Calculated properties

As1 In5 P2 Sb2 in R3m by MACE-MPA-0+D3(BJ) (machine-learned potential) => cell volume per atom 29.8 Å^3/atom
Lu4 S3 Se1 in Pm3̄m by r2SCAN meta-GGA => cell volume per atom 20.0 Å^3/atom
Cu3TeS3Cl in R3m by PBE+D3(BJ) => cell volume per atom 19.6 Å^3/atom; vs experiment: volume 20.34 Å³/atom (293 K, diffraction)
GeSi2N4 in I-42d by GFN1-xTB (tight binding) => cell volume per atom 10.9 Å^3/atom
In1 Sb1 by revPBE => cell volume per atom 37.5 Å^3/atom; vs experiment: volume 34.12 Å³/atom (diffraction)
CuPt-ordered In₂AsSb in R3m by CHGNet 0.3.0 (machine-learned potential) => cell volume per atom 32.7 Å^3/atom
S1 Se1 Sn1 in C2/m by PBE+D3(BJ) => cell volume per atom 24.1 Å^3/atom
Cd1 Ga2 O4 in R3m by MACE-MPA-0 (machine-learned potential) => cell volume per atom 12.5 Å^3/atom
LiCuHBr in R3m by GGA-PBE => cell volume per atom 17.3 Å^3/atom
α-Fe by GGA-PBEsol => cell volume per atom 10.8 Å^3/atom; vs experiment: volume 11.84 Å³/atom (diffraction)
Ba3 Ca1 N4 Zn2 in Amm2 by GGA-PBE => cell volume per atom 21.5 Å^3/atom
Pt2GeSi in P21/m by PET-OMAD-S (machine-learned potential) => cell volume per atom 15.5 Å^3/atom
Al1 K1 Mo2 O8 in P3̄m1 by PET-MAD-S 1.6 (machine-learned potential) => cell volume per atom 15.7 Å^3/atom
Ge-IV by PET-OMAD-S (machine-learned potential) => cell volume per atom 20.9 Å^3/atom; vs experiment: Ge (Fd-3m): volume 22.63 Å³/atom (298 K, diffraction)
Ca1 Sr1 in P4/mmm by GGA-PBEsol => cell volume per atom 43.9 Å^3/atom
Br3 Cd1 Cs1 in P6₃/mmc by GGA-PBE => cell volume per atom 37.3 Å^3/atom; vs experiment: Br3 Cd1 Cs1 (P63mc): volume 34.87 Å³/atom (293 K, diffraction)
Co1 Fe1 P2 S6 in C2 by rev-vdW-DF2 => cell volume per atom 18.1 Å^3/atom
Ca1 F4 Sr1 in R3̄m by PET-MAD-S 1.6 (machine-learned potential) => cell volume per atom 14.9 Å^3/atom
CdZnP2S6 in C2 by SevenNet-0+D3(BJ) (machine-learned potential) => cell volume per atom 20.4 Å^3/atom
InGa3Al2N6 in Cm by SevenNet-0 (machine-learned potential) => cell volume per atom 12.0 Å^3/atom
As2 Mn3 in C2/m by r2SCAN meta-GGA (remark: doubtful) => cell volume per atom 16.8 Å^3/atom
MnTaO4 in C2/m by GGA-PBE => cell volume per atom 13.1 Å^3/atom
MgCdGe2P4 in I-4 by r2SCAN meta-GGA => cell volume per atom 22.2 Å^3/atom
Cd5 La2 Mg3 in Amm2 by PET-MAD-S 1.6 (machine-learned potential) => cell volume per atom 25.3 Å^3/atom
La1 Rh1 Si3 in I4mm by r2SCAN meta-GGA => cell volume per atom 18.0 Å^3/atom
Re1 Si4 Ta1 in C2/m by PET-MAD-S 1.6 (machine-learned potential) => cell volume per atom 13.5 Å^3/atom
zircon-type ThSiO₄ by DFT-LDA => cell volume per atom 13.1 Å^3/atom; vs experiment: volume 13.45 Å³/atom (diffraction)
O2 Si1 in Cc by Tersoff (force field) => cell volume per atom 15.8 Å^3/atom; vs experiment: volume 14.74 Å³/atom (diffraction)
ellisite (Tl3AsS3) in R3m by MACE-MPA-0 (machine-learned potential) => cell volume per atom 28.7 Å^3/atom; vs experiment: volume 26.41 Å³/atom (diffraction)
Hf1 N3 Ti2 in C2/c by DFT-LDA => cell volume per atom 9.9 Å^3/atom
Pd2 Sb2 Se1 Te1 in P2₁ by PET-MAD-S 1.6 (machine-learned potential) => cell volume per atom 23.0 Å^3/atom
Ba1 Ge1 O3 in P6₃/mmc by SevenNet-0 (machine-learned potential) => cell volume per atom 14.8 Å^3/atom